Calculated properties

Q: What does a Pourbaix diagram (r²SCAN, with tabulated energies of ions and oxides) give for tetragonal lead titanate (pH: 7)?
A: The driving force to decompose in water at pH 7 and 1.23 V is 0.01 eV per atom, the share of its atoms other than O and H that dissolve or leave as gas at pH 7 and 1.23 V is 0.00 % and the volume of the solids with oxygen that it turns into at pH 7 and 1.23 V, over its own is 1.1.

Task: estimate the a Pourbaix diagram (r²SCAN, with tabulated energies of ions and oxides) result for FeB-type titanium monoboride (pH: 7).
Answer: driving force to decompose in water at pH 7 and 1.23 V 7.07 eV per atom, share of its atoms other than O and H that dissolve or leave as gas at pH 7 and 1.23 V 50 % and volume of the solids with oxygen that it turns into at pH 7 and 1.23 V, over its own 1.5

Q: What does a Pourbaix diagram (r²SCAN, with tabulated energies of ions and oxides) give for Ga16 O40 Rh1 Sb1 Sn6 [No. 1] (pH: 7)?
A: The driving force to decompose in water at pH 7 and 1.23 V is 0.10 eV per atom, the share of its atoms other than O and H that dissolve or leave as gas at pH 7 and 1.23 V is 0.00 % and the volume of the solids with oxygen that it turns into at pH 7 and 1.23 V, over its own is 0.9.

Task: estimate the a Pourbaix diagram (r²SCAN, with tabulated energies of ions and oxides) result for Na2Th8(CN2)5N8 [R-3m] (pH: 7).
Answer: driving force to decompose in water at pH 7 and 1.23 V 3.17 eV per atom, share of its atoms other than O and H that dissolve or leave as gas at pH 7 and 1.23 V 76 % and volume of the solids with oxygen that it turns into at pH 7 and 1.23 V, over its own 0.7

Q: What does a Pourbaix diagram (r²SCAN, with tabulated energies of ions and oxides) give for LiF [Fm-3m] (pH: 7)?
A: The driving force to decompose in water at pH 7 and 1.23 V is 0.29 eV per atom, the share of its atoms other than O and H that dissolve or leave as gas at pH 7 and 1.23 V is 100 % and the volume of the solids with oxygen that it turns into at pH 7 and 1.23 V, over its own is 0.0.

Task: estimate the a Pourbaix diagram (r²SCAN+rVV10, with tabulated energies of ions and oxides) result for Al2 Mg1 Te4 [No. 166] (pH: 7).
Answer: driving force to decompose in water at pH 7 and 1.23 V 4.64 eV per atom, share of its atoms other than O and H that dissolve or leave as gas at pH 7 and 1.23 V 71 % and volume of the solids with oxygen that it turns into at pH 7 and 1.23 V, over its own 0.4

Task: estimate the a Pourbaix diagram (r²SCAN, with tabulated energies of ions and oxides) result for As3 Cl1 S4 [No. 31] (pH: 7).
Answer: driving force to decompose in water at pH 7 and 1.23 V 4.90 eV per atom, share of its atoms other than O and H that dissolve or leave as gas at pH 7 and 1.23 V 100 % and volume of the solids with oxygen that it turns into at pH 7 and 1.23 V, over its own 0.0

Q: What does a Pourbaix diagram (r²SCAN+U, with tabulated energies of ions and oxides) give for Ge1 O32 Ti1 W7 Y7 [No. 1] (pH: 7)?
A: The driving force to decompose in water at pH 7 and 1.23 V is 0.29 eV per atom, the share of its atoms other than O and H that dissolve or leave as gas at pH 7 and 1.23 V is 22 % and the volume of the solids with oxygen that it turns into at pH 7 and 1.23 V, over its own is 0.8.

Q: What does a Pourbaix diagram (r²SCAN, with tabulated energies of ions and oxides) give for AlP (aluminum phosphide) [No. 61] (pH: 7)?
A: The driving force to decompose in water at pH 7 and 1.23 V is 7.88 eV per atom, the share of its atoms other than O and H that dissolve or leave as gas at pH 7 and 1.23 V is 25 % and the volume of the solids with oxygen that it turns into at pH 7 and 1.23 V, over its own is 1.4.

Task: estimate the a Pourbaix diagram (r²SCAN, with tabulated energies of ions and oxides) result for CaSiF6 (calcium hexafluorosilicate) [No. 176] (pH: 7).
Answer: driving force to decompose in water at pH 7 and 1.23 V 0.37 eV per atom, share of its atoms other than O and H that dissolve or leave as gas at pH 7 and 1.23 V 100 % and volume of the solids with oxygen that it turns into at pH 7 and 1.23 V, over its own 0.0

Q: What does a Pourbaix diagram (r²SCAN, with tabulated energies of ions and oxides) give for KGaSe2 [I4/mcm] (pH: 7)?
A: The driving force to decompose in water at pH 7 and 1.23 V is 2.85 eV per atom, the share of its atoms other than O and H that dissolve or leave as gas at pH 7 and 1.23 V is 75 % and the volume of the solids with oxygen that it turns into at pH 7 and 1.23 V, over its own is 0.2.